First-principles data

With r²SCAN, we obtain for MgH2 (magnesium hydride) (space group Fd-3m, #227) an E_form of 0.75 eV/atom. Measurements on MgH2 (P42/mnm) find a formation enthalpy of -76.1 kJ/mol (accepted experimental value).